DFT results

CaCu2Si (R-3m) / PET-MAD-S 1.6 (machine-learned potential) / volume: 17.9 Å³/atom
In2Ga3As3Sb2 (No. 160) / HSE06 / volume: 27.6 Å³/atom
Cs2Na2HgP2 (R-3m) / r2SCAN / volume: 36.0 Å³/atom
CuSn4 (Ccce) / r2SCAN+D3(BJ)+SOC / volume: 23.4 Å³/atom
ordered Zn0.5Hg0.5S (No. 31) / r2SCAN+D3(BJ)-ATM / volume: 22.6 Å³/atom
NaYS2 (P-3m1) / MS2 / volume: 22.9 Å³/atom [measured: NaYS2 (R-3m): volume = 22.49 Å³/atom (302 K, diffraction)]
MgCd4SeTe4 (No. 160) / r2SCAN / volume: 33.6 Å³/atom
HfBC (No. 194) / r2SCAN+D3(BJ)-ATM / volume: 9.3 Å³/atom
BaMgPt2Al (No. 119) / PET-MAD-S 1.6 (machine-learned potential) / volume: 21.8 Å³/atom
K2NiF4-type Ba2ZrO4, under 3 GPa / r2SCAN+D3(BJ) / volume: 16.4 Å³/atom [measured: Ba2ZrO4 (I4/mmm) at ambient pressure: volume = 17.16 Å³/atom (diffraction)]
Li2Ga2Se3Te (No. 5), (010) in-plane biaxial strain of +1% / PET-OMat-S (machine-learned potential) / volume: 25.9 Å³/atom
Cs2Ba2AsSb (P4mm), at 2 GPa / r2SCAN+D4 / volume: 43.5 Å³/atom
La2PtS (No. 166) / r2SCAN / volume: 27.2 Å³/atom
CaSn2As (No. 123) / HSE06 / volume: 24.9 Å³/atom
BeHg3TeS3 (No. 160), uniaxially strained by -2.4% along [1-100] / mBEEF / volume: 24.8 Å³/atom
iron monoboride (FeB) (No. 63), (001) in-plane biaxial strain of +2.4% / MACE-MPA-0 (machine-learned potential) / volume: 8.0 Å³/atom [measured: unstrained FeB (Pnma): volume = 8.23 Å³/atom (300 K, diffraction)]
Cu2InScSe3S (No. 1) / PBEsol / volume: 22.9 Å³/atom
HgTl2PbCl4 (No. 12) / PBEsol / volume: 29.5 Å³/atom
La2AgSi3 (No. 187) / MS1 / volume: 22.5 Å³/atom
La2YSn (No. 123) / r2SCAN / volume: 30.7 Å³/atom
LiTa3O8 (Cm) / SCAN+rVV10 / volume: 13.1 Å³/atom [measured: LiTa3O8 (C2/c): volume = 11.41 Å³/atom (diffraction)]
In3AlSb4 (P-4m2) / r2SCAN / volume: 33.6 Å³/atom
Mg4LaY (No. 216) / mBEEF / volume: 26.9 Å³/atom
Al3InO4Cl4 (Fmm2) / r2SCAN+D3(BJ) / volume: 16.0 Å³/atom
Pb3Ge3S2Se2Te2 (No. 8) / r2SCAN / volume: 28.2 Å³/atom
La2Se3 (Pnma) / HSE06 / volume: 28.1 Å³/atom
Pd2Ga2Al (No. 164) / LDA / volume: 15.5 Å³/atom
YPt3P (No. 99) / r2SCAN+SOC / volume: 17.3 Å³/atom
Fr2MnI2Cl4 (No. 139), (001) in-plane biaxial strain of -0.5% / r2SCAN / volume: 34.8 Å³/atom
TaPt (Cmcm) / PET-OMAD-S (machine-learned potential) / volume: 16.2 Å³/atom
yttrium pentaphosphide (YP5) (No. 11) / MACE-MPA-0 (machine-learned potential) / volume: 20.8 Å³/atom
LiYCl4 (No. 12), uniaxially strained by -1% along [010] / rVV10 / volume: 24.7 Å³/atom